First-principles data

γ-AlTi | DFT-PBEsol | volume 15.8 Å³/atom
Fe₂BaO₄ in Cmc2₁, orthorhombic | r²SCAN+U | volume 15.6 Å³/atom; vs lab value: volume 15.40 Å³/atom (diffraction)
Al₄CdO₇ in C2/c, monoclinic | hybrid DFT (HSE06) | volume 12.2 Å³/atom
Cu₂LiSbS₄ in I4̄2m, tetragonal | hybrid DFT (HSE06) | volume 20.4 Å³/atom
WZrLi₂O₆ in R3, rhombohedral | DFT-PBEsol | volume 10.7 Å³/atom
Al2BiAs in P-4m2 | r²SCAN+rVV10 | volume 26.9 Å³/atom
CuCa₂LiN₂ in P4₂/mnm, tetragonal | r²SCAN+rVV10 | volume 15.1 Å³/atom
MnSnF6 in R-3 | DFT (r2SCAN) | volume 14.5 Å³/atom; vs lab value: volume 14.93 Å³/atom (diffraction)
FeMg₃₀PbO₃₂ in P4/mmm, tetragonal | r²SCAN+U | volume 9.7 Å³/atom
TaAlCaO₅ in C2/c, monoclinic | r²SCAN+rVV10 | volume 12.4 Å³/atom; vs lab value: TaAlCaO5 (P21/c): volume 12.47 Å³/atom (170 K, diffraction)
TaSe4 in P4/mcc | r²SCAN+rVV10 | volume 22.4 Å³/atom
SnLa₃O in Pm3̄m, cubic | r²SCAN+rVV10 | volume 25.6 Å³/atom
Sn₃Rh₇H₂ in Cmmm, orthorhombic | DFT (r2SCAN) | volume 13.2 Å³/atom
ZnLi₂GeO₄ in Pc, monoclinic | hybrid DFT (HSE06) | volume 10.9 Å³/atom
PdZr₂Sb₃ in P4̄m2, tetragonal | rev-vdW-DF2 | volume 22.4 Å³/atom
pyrite-type SnO₂ | hybrid DFT (HSE06) | volume 11.0 Å³/atom; vs lab value: SnO2 (P42/mnm): volume 11.92 Å³/atom (diffraction)
Hg₂Th₃C in Cmmm, orthorhombic | DFT (r2SCAN) | volume 25.2 Å³/atom
K₂TeSe₃ in P2₁/c, monoclinic | r²SCAN+rVV10 | volume 34.5 Å³/atom
Co₄Ca₂Ge₃P in P4mm, tetragonal | DFT-PBEsol | volume 15.1 Å³/atom
GaZn₂AgS₄ in I4̄, tetragonal | r²SCAN+rVV10 | volume 20.2 Å³/atom
Co₂CaO₄ in Pnma, orthorhombic | DFT (r2SCAN) | volume 9.3 Å³/atom
SnSm₄S₂ in Cmcm, orthorhombic | DFT (r2SCAN) | volume 26.7 Å³/atom
LiPN2 in I-42d | DFT (r2SCAN) | volume 9.3 Å³/atom; vs lab value: volume 9.31 Å³/atom (diffraction)
Rh₄MnMg₃ in Pmmm, orthorhombic | DFT (r2SCAN) | volume 14.5 Å³/atom
NiLaBN in P4/nmm, tetragonal | DFT (r2SCAN) | volume 13.0 Å³/atom; vs lab value: volume 13.29 Å³/atom (diffraction)
MgBa₄ in C2/m, monoclinic | r²SCAN+rVV10 | volume 57.7 Å³/atom
Pr₆N₅ in C2/m, monoclinic | DFT (r2SCAN) | volume 19.5 Å³/atom
MgNiIr in Imma | DFT (r2SCAN) | volume 14.4 Å³/atom
LaMgNi2Ge2 in P-3m1 | DFT (r2SCAN) | volume 17.7 Å³/atom
InBi₃Te₄ in Pm, monoclinic | r²SCAN+rVV10 | volume 33.9 Å³/atom
Mg3TcN4 in P2/c | DFT (r2SCAN) | volume 10.1 Å³/atom
Be₂Ge₂SbP₃ in C2, monoclinic | r²SCAN+rVV10 | volume 19.1 Å³/atom